Simulation summary

GGA-PBEsol predicts that Hf3BN2 (space group Immm) (-2.25% biaxial strain in the (001) plane, other dimensions held) has a lowest q = 0 optical phonon frequency ν_opt (minus sign if imaginary) of 138.5 1/cm.
r2SCAN+D3(BJ) gives NbS2Cl2 (space group C2/m) (at the lattice parameters of NbSe2Cl2) a lowest q = 0 optical phonon frequency ν_opt (minus sign if imaginary) of 84.00 1/cm.
HSE06 hybrid DFT gives HgZnTe2 (space group I-42d) (at 3 gigapascals) a lowest q = 0 optical phonon frequency ν_opt (minus sign if imaginary) of 25.92 1/cm.
GGA-PBEsol gives Sc2In2S (space group R-3m) (-1.5% strain along [11-20], no Poisson relaxation) a lowest q = 0 optical phonon frequency ν_opt (minus sign if imaginary) of 47.77 1/cm.
r2SCAN meta-GGA gives CaLaPdZn2 (space group Imm2) a lowest q = 0 optical phonon frequency ν_opt (minus sign if imaginary) of 72.57 1/cm.
PET-OMat-S (machine-learned potential) predicts that Ag2Pd3Zn (space group P4/mmm) has a lowest q = 0 optical phonon frequency ν_opt (minus sign if imaginary) of 74.66 1/cm.
DFT-LDA predicts that NbSnS2Se2 (space group P-6m2) (at 2 gigapascals) has a lowest q = 0 optical phonon frequency ν_opt (minus sign if imaginary) of 45.56 1/cm.
PET-OMAD-S+D3(BJ) (machine-learned potential) predicts that RuIn3 (space group P42/mnm) ((110) plane strained biaxially by -1%) has a lowest q = 0 optical phonon frequency ν_opt (minus sign if imaginary) of 46.13 1/cm.
PET-OMat-S (machine-learned potential) gives Sc2C (space group P-3m1) ((0001) plane strained biaxially by +0.5%) a lowest q = 0 optical phonon frequency ν_opt (minus sign if imaginary) of 198.2 1/cm.
PET-MAD-S 1.6 (machine-learned potential) gives Cs2Au6Se3S (space group Cm) a lowest q = 0 optical phonon frequency ν_opt (minus sign if imaginary) of 10.36 1/cm.
GGA-PBEsol gives IrSnTe (space group P21/c) (-4.5% biaxial strain in the (001) plane, other dimensions held) a lowest q = 0 optical phonon frequency ν_opt (minus sign if imaginary) of 68.12 1/cm.
BEEF-vdW predicts that ZnAl2SnN4 (space group I-42m) has a lowest q = 0 optical phonon frequency ν_opt (minus sign if imaginary) of 161.6 1/cm.
In the lab, unstrained WSe2 (P63/mmc) shows a thermal conductivity of 2.2 W/(m K) (along c, 295 K, time-domain thermoreflectance) and a thermal conductivity of 40 W/(m K) (in the basal plane, 295 K, time-domain thermoreflectance). r2SCAN+D3(BJ) predicts that 2H-WSe2 (space group P63/mmc) (-3% uniaxial strain along [0001]) has a lowest q = 0 optical phonon frequency ν_opt (minus sign if imaginary) of 28.14 1/cm, an average lattice thermal conductivity at 300 K of 39.71 W m-1 K-1, a basal-plane (⊥ c) lattice thermal conductivity at T = 300 K of 56.79 W m-1 K-1, a c-axis phonon thermal conductivity κ_ph at T = 300 K of 5.540 W m-1 K-1 and an isotopically pure lattice thermal conductivity κ_pure at 300 K, averaged over x, y and z of 43.08 W m-1 K-1.
GGA-PBEsol predicts that CuSi2P3 (space group Imm2) (at 3 gigapascals) has a lowest q = 0 optical phonon frequency ν_opt (minus sign if imaginary) of 74.94 1/cm, an average lattice thermal conductivity at 300 K of 27.09 W m-1 K-1 and an isotopically pure lattice thermal conductivity κ_pure at 300 K, averaged over x, y and z of 27.54 W m-1 K-1.
HSE06 hybrid DFT predicts that MgYIr2Ga2 (space group P-3m1) ((0001) plane strained biaxially by -2%) has a lowest q = 0 optical phonon frequency ν_opt (minus sign if imaginary) of 85.13 1/cm.
HSE06 hybrid DFT gives AuAgCl6 (space group R-3) (-1% biaxial strain in the (0001) plane) a lowest q = 0 optical phonon frequency ν_opt (minus sign if imaginary) of 55.97 1/cm.
r2SCAN meta-GGA gives Sr8Co3Ru (space group Pm-3m) (remark: doubtful) a lowest q = 0 optical phonon frequency ν_opt (minus sign if imaginary) of -31.38 1/cm.
vdW-DF2 gives Ba2CoAgC (space group P4/mmm) (at 3 gigapascals) a lowest q = 0 optical phonon frequency ν_opt (minus sign if imaginary) of 40.09 1/cm.
SevenNet-0 (machine-learned potential) predicts that SrMgAl3 (space group I-4m2) has a lowest q = 0 optical phonon frequency ν_opt (minus sign if imaginary) of 85.77 1/cm.
PET-OMAD-S (machine-learned potential) predicts that InGa2P2Sb (space group Imm2) (-0.75% [010] uniaxial strain) has a lowest q = 0 optical phonon frequency ν_opt (minus sign if imaginary) of 50.90 1/cm.
GGA-PBEsol predicts that Ge3Si11 (space group R3m) has a lowest q = 0 optical phonon frequency ν_opt (minus sign if imaginary) of 51.85 1/cm.
HSE12 gives MgIn2SnN4 (space group I-42m) a lowest q = 0 optical phonon frequency ν_opt (minus sign if imaginary) of 144.0 1/cm.
GGA-PBEsol predicts that Ag2CdGeS4 (space group I-4) (+0.75% biaxial strain in the (001) plane) has a lowest q = 0 optical phonon frequency ν_opt (minus sign if imaginary) of 27.93 1/cm.
MACE-MPA-0 (machine-learned potential) gives LaAu2Zn2 (space group I4/mmm) (+1.5% strain along [001], no Poisson relaxation) a lowest q = 0 optical phonon frequency ν_opt (minus sign if imaginary) of 49.25 1/cm.
SevenNet-0 (machine-learned potential) predicts that CuAlSn2O6 (space group R3) has a lowest q = 0 optical phonon frequency ν_opt (minus sign if imaginary) of 93.25 1/cm.
HSE06 hybrid DFT gives Hf2ZrRh (space group P4/mmm) (-0.8% [110] uniaxial strain) a lowest q = 0 optical phonon frequency ν_opt (minus sign if imaginary) of 78.02 1/cm.
r2SCAN meta-GGA gives VMoPt4 (space group Pmmm) a lowest q = 0 optical phonon frequency ν_opt (minus sign if imaginary) of 70.40 1/cm.
PET-MAD-S 1.6+D3(BJ) (machine-learned potential) predicts that MgTe (space group P42/mnm) has a lowest q = 0 optical phonon frequency ν_opt (minus sign if imaginary) of 17.98 1/cm.
r2SCAN meta-GGA predicts that ScCu4Au (space group F-43m) has a lowest q = 0 optical phonon frequency ν_opt (minus sign if imaginary) of 98.41 1/cm.
r2SCAN meta-GGA gives stannite Cu2HgGeS4 (space group I-42m) a lowest q = 0 optical phonon frequency ν_opt (minus sign if imaginary) of 44.50 1/cm, an average lattice thermal conductivity at 300 K of 1.966 W m-1 K-1, a basal-plane (⊥ c) lattice thermal conductivity at T = 300 K of 2.264 W m-1 K-1 and an isotopically pure lattice thermal conductivity κ_pure at 300 K, averaged over x, y and z of 1.980 W m-1 K-1.
HSE06 hybrid DFT gives LiCrSe2 (space group R3m) a lowest q = 0 optical phonon frequency ν_opt (minus sign if imaginary) of 129.5 1/cm.
GGA-PBEsol predicts that SrZnO2 (space group Pnma) (at 4 gigapascals) has a lowest q = 0 optical phonon frequency ν_opt (minus sign if imaginary) of 38.39 1/cm.